Computed values

Calculations on Y2ScAlO6 (yttrium scandium aluminum oxide) (No. 148) with GW (G₀W₀@HSE06) yield a calculated widest band gap in the vicinity of the Fermi level of 6.878 eV and a calculated HOMO-LUMO gap of 6.878 eV. Calculations on a P dopant on a Se site (site 2 of 5) in Ga4Al4Te3Se5 (No. 156) (substituted fraction x = 1/20) with PBEsol+D3 (remark: doubtful: the moment doesn't fit the electron count, so bands are partly filled on this k-mesh) yield a calculated widest band gap in the vicinity of the Fermi level of 0.682 eV and a calculated HOMO-LUMO gap of 0.000 eV. Calculations on MgCd2SeTe2 (No. 156) with PBEsol+D3 yield a calculated widest band gap in the vicinity of the Fermi level of 0.489 eV and a calculated HOMO-LUMO gap of 0.489 eV. With HSE12s, we obtain for a neutral Y vacancy defect in a sheet of YInI6 (yttrium indium iodide) (32-atom supercell) a calculated widest band gap in the vicinity of the Fermi level of 1.501 eV, a calculated HOMO-LUMO gap of 1.501 eV, a M_tot per cell of 3 μ_B and a largest local magnetic moment (spin contribution) of 0.386 μ_B. Calculations on In3Al4AsSb6 (No. 8) with HSE12+SOC yield a calculated widest band gap in the vicinity of the Fermi level of 0.404 eV and a calculated HOMO-LUMO gap of 0.404 eV. With HSE12s, we obtain for an Al dopant on a Sc site (site 1 of 2) in YSc2N3 (yttrium scandium nitride) (No. 59) (substituted fraction x = 1/8) a calculated widest band gap in the vicinity of the Fermi level of 1.179 eV and a calculated HOMO-LUMO gap of 1.179 eV. With hybrid DFT (HSE06), we obtain for TlCoBiCl6 (thallium cobalt bismuth chloride) (No. 149) a calculated widest band gap in the vicinity of the Fermi level of 3.968 eV, a calculated HOMO-LUMO gap of 3.968 eV and a largest local magnetic moment (spin contribution) of 2.736 μ_B. As measured, GaS (3-layer polytype, R-3m) has a band gap of 2.55 eV (film, room-temperature photoluminescence). With hybrid DFT (HSE06), we obtain for Zn substituting for S in GaS (R-3m) (1 in 14) a calculated widest band gap in the vicinity of the Fermi level of 0.779 eV and a calculated HOMO-LUMO gap of 0.189 eV. With hybrid DFT (HSE06), we obtain for K2Y4Cu4Se9 (C2/m) a calculated widest band gap in the vicinity of the Fermi level of 1.618 eV and a calculated HOMO-LUMO gap of 1.618 eV. With DFT (LDA), we obtain for Cd4Zn3S4Se3 (No. 160) a calculated widest band gap in the vicinity of the Fermi level of 0.681 eV and a calculated HOMO-LUMO gap of 0.681 eV. Calculations on GaAlAsSb (No. 156) with hybrid DFT (HSE06) yield a calculated widest band gap in the vicinity of the Fermi level of 0.452 eV and a calculated HOMO-LUMO gap of 0.452 eV. Measurements on Lu2O3 (cubic, Ia-3) find a band gap of 5.8 eV. Calculations on lutetium sesquioxide (No. 167) with DFT (PBEsol) yield a calculated widest band gap in the vicinity of the Fermi level of 3.957 eV and a calculated HOMO-LUMO gap of 3.957 eV. Calculations on LuCd8S9 (lutetium cadmium sulfide) (No. 8) (intermediate pair configuration) with hybrid DFT (HSE06) yield a calculated widest band gap in the vicinity of the Fermi level of 2.263 eV and a calculated HOMO-LUMO gap of 0.000 eV. Calculations on neutral interstitial H in Cs2ThBr5I (No. 107) (36-atom supercell) with DD-RSH-CAM yield a calculated widest band gap in the vicinity of the Fermi level of 5.898 eV, a calculated HOMO-LUMO gap of 5.898 eV, a M_tot per cell of 1 μ_B and a largest local magnetic moment (spin contribution) of 0.869 μ_B. Calculations on a Sb dopant on a Sn site in SnZrBr6 (tin zirconium bromide) (No. 12) (substituted fraction x = 1/4) with HSE06+D3(BJ) yield a calculated widest band gap in the vicinity of the Fermi level of 1.601 eV, a calculated HOMO-LUMO gap of 1.601 eV, a M_tot per cell of 1 μ_B and a largest local magnetic moment (spin contribution) of 0.482 μ_B. With hybrid DFT (HSE06), we obtain for an As dopant on a Te site (site 2 of 2) in Cu2CdSnSTe3 (No. 8) (substituted fraction x = 1/12) (remark: doubtful: a missing or small moment may come from starting with too little spin, or none) a calculated widest band gap in the vicinity of the Fermi level of 0.560 eV and a calculated HOMO-LUMO gap of 0.000 eV. With HSE12, we obtain for a neutral Ga vacancy defect (site 1 of 3) in Sr3Ga3N5 (strontium gallium nitride) (No. 2) (44-atom supercell) a calculated widest band gap in the vicinity of the Fermi level of 1.383 eV, a calculated HOMO-LUMO gap of 1.383 eV, a M_tot per cell of 3 μ_B and a largest local magnetic moment (spin contribution) of 0.740 μ_B. With DFT (LDA), we obtain for a neutral Br-on-Na antisite defect (site 1 of 2) in Na2CdSnBr6 (sodium cadmium tin bromide) (No. 146) (30-atom supercell) a calculated widest band gap in the vicinity of the Fermi level of 1.593 eV and a calculated HOMO-LUMO gap of 1.593 eV. With hybrid DFT (HSE06), we obtain for YAP (yttrium monoaluminate) a calculated widest band gap in the vicinity of the Fermi level of 7.375 eV and a calculated HOMO-LUMO gap of 7.375 eV. With hybrid DFT (HSE06), we obtain for RbLaSiC4N8 (No. 82) a calculated widest band gap in the vicinity of the Fermi level of 5.623 eV and a calculated HOMO-LUMO gap of 5.623 eV. With PBE0, we obtain for Ag2Al2STe3 (No. 5) a calculated widest band gap in the vicinity of the Fermi level of 2.813 eV and a calculated HOMO-LUMO gap of 2.813 eV. With hybrid DFT (HSE06), we obtain for a Zr dopant on a Ti site in beta-dialuminium titanium pentaoxide (No. 63) (substituted fraction x = 1/6) a calculated widest band gap in the vicinity of the Fermi level of 4.802 eV and a calculated HOMO-LUMO gap of 4.802 eV. When undoped Sr3Ti2O7 (I4/mmm) is measured, the band gap is 3.14 eV (powder, UV-visible diffuse reflectance). Calculations on a Sc dopant on a Ti site in Ruddlesden–Popper Sr3Ti2O7 (substituted fraction x = 1/8) with B1WC (remark: doubtful: the moment doesn't fit the electron count, so bands are partly filled on this k-mesh) yield a calculated widest band gap in the vicinity of the Fermi level of 2.571 eV, a calculated HOMO-LUMO gap of 0.000 eV, a M_tot per cell of 0.500 μ_B and a largest local magnetic moment (spin contribution) of 0.105 μ_B. Calculations on a neutral Li interstitial in KAuO2 (Cmcm) (48-atom cell) with DFT (r2SCAN) yield a calculated widest band gap in the vicinity of the Fermi level of 1.594 eV and a calculated HOMO-LUMO gap of 0.000 eV.